Calculated properties

Calculations on a thin film exposing the (010) face of Mg3In2Ga (thickness ≈ 14 Å, indexed as {110} in the underlying tetragonal cell, Ge substituted for the outermost Ga) with HSE06 hybrid DFT yield a computed band gap Eg of 0.00 eV.
With HSE06 hybrid DFT, we obtain for a (010)-oriented surface of CuNbO3 (P-1, No. 2) (4.5 Å thick) a computed band gap Eg of 2.35 eV. In the lab, bulk CuNbO3 (C2/m) shows a band gap of 1.89 eV (powder, diffuse reflectance).
With DFT (PBEsol), we obtain for YZrGe (P4/nmm) a computed band gap Eg of 0.00 eV.
With r2SCAN+D3(BJ), we obtain for RbGaPH (P3m1, No. 156) a computed band gap Eg of 2.17 eV.
With HSE06 hybrid DFT, we obtain for the (001) surface of Cr4SnS8 (F-43m) (10.0 Å film) a computed band gap Eg of 0.78 eV.
With r2SCAN+rVV10, we obtain for a (101)-oriented surface of FeIn2Se4 (I-42m, No. 121) (5.1 Å thick) a computed band gap Eg of 0.63 eV.
Calculations on La2Pd6In (P-3m1, No. 164) with r2SCAN meta-GGA yield a computed band gap Eg of 0.00 eV.
With HSE06 hybrid DFT, we obtain for a (100) film of Sc2Al3Ge2 (about 10 Å thick (on the ordered crystal's own axes)) a computed band gap Eg of 0.00 eV.